- AgNa2AsS4 in Pmn21: HSE03 theoretical smallest direct gap 2.504 eV
- triclinic C$_{22}$H$_{18}$O$_2$ in P$\bar{1}$, 3 GPa: DD-PBE0 theoretical smallest direct gap 4.040 eV
- KSrAs in P4/nmm: DD-RSH-CAM theoretical smallest direct gap 1.879 eV, median energy of the optical transitions 4.298 eV
- orthorhombic copper antimony disulphide in Pnma, 3 GPa: evGW@r2SCAN theoretical smallest direct gap 1.506 eV, median energy of the optical transitions 3.769 eV; vs experiment: CuSbS2 (Pnma) at ambient pressure: smallest direct gap 1.6 eV (300 K, optical absorption)
- C6I6 in P21/c, -0.75% biaxial strain in the (001) plane: TPSSh theoretical smallest direct gap 1.964 eV
- rhombohedral In$_6$GaN$_7$ in R3: hybrid DFT (HSE06) theoretical smallest direct gap 0.780 eV
- boron subarsenide (B$_6$As), +0.75% shear, axes [0001] and [11$\bar{2}$0]: HSE06@PBE theoretical smallest direct gap 3.538 eV; vs experiment: B6As (R-3m): smallest direct gap 3.46 eV (film, room-temperature spectroscopic ellipsometry)
- cubic Ba$_2$TlSbO$_6$ in Fm$\bar{3}$m: hybrid DFT (HSE06) theoretical smallest direct gap 1.163 eV
- BaPb2O3 in C2/c, at 2 GPa: r2SCAN+D3(BJ) theoretical smallest direct gap 2.284 eV
- trigonal CaAg$_2$Se$_2$ in P$\bar{3}$m1: DFT (r2SCAN) theoretical smallest direct gap 1.025 eV
- tetragonal BeSc$_2$SiN$_4$ in I$\bar{4}$2m, using the BeAl$_2$SiN$_4$ cell parameters: hybrid DFT (HSE06) theoretical smallest direct gap 3.572 eV, elastic constant C11 349.3 GPa, elastic constant C12 320.8 GPa, elastic constant C13 324.1 GPa, elastic constant C33 382.2 GPa, elastic constant C44 -62.84 GPa
- CCl4 in Cmc21: rev-vdW-DF2 theoretical smallest direct gap 4.151 eV
- monoclinic ScPb$_2$TaO$_6$ in P2$_1$/c, 6 GPa: hybrid DFT (HSE06) theoretical smallest direct gap 3.696 eV, enthalpy relative to the Fm-3m structure -21.53 meV/atom
- face-centered cubic argon: DD-r2SCANH theoretical smallest direct gap 14.49 eV; vs experiment: band gap 14.16 eV (solid, 4.2 K, exciton absorption series limit)
- SnCl3Br in Pmn21: rev-vdW-DF2 theoretical smallest direct gap 2.611 eV
- trigonal ScGe$_2$BiTe$_5$ in P3m1: hybrid DFT (HSE06) theoretical smallest direct gap 0.981 eV
- tetragonal PdN$_2$F$_{14}$ in I4/m, (001) plane strained biaxially by +3%: DD-RSH-CAM theoretical smallest direct gap 9.649 eV
- tetragonal Ca$_2$Sr$_2$SiGe in P$\bar{4}$m2, 3 GPa: TM theoretical smallest direct gap 0.252 eV
- CdZrF6 in P-31c, on the lattice of ZnZrF6: DFT (PBEsol) theoretical smallest direct gap 5.801 eV
- C4H4Cl2 in P-1, at 4.5 GPa: HSE06+D3 theoretical smallest direct gap 3.063 eV, hole mass (harmonic mean over directions) 1.736 m_e
- rhombohedral InAlO$_3$ in R3c: hybrid DFT (HSE06) theoretical smallest direct gap 4.135 eV, hole mass (harmonic mean over directions) 2.791 m_e
- orthorhombic C$_2$N$_2$Se$_3$ in Pnma: MS-PBEl theoretical smallest direct gap 2.282 eV
- monoclinic aluminium oxide in C2/m: hybrid DFT (HSE06) theoretical smallest direct gap 6.525 eV; vs experiment: Al2O3 (α (sapphire), R-3c): band gap 8.8 eV
- rhombohedral Li$_2$TaBiO$_6$ in R3: DD-RSH-CAM theoretical smallest direct gap 3.965 eV, median energy of the optical transitions 8.535 eV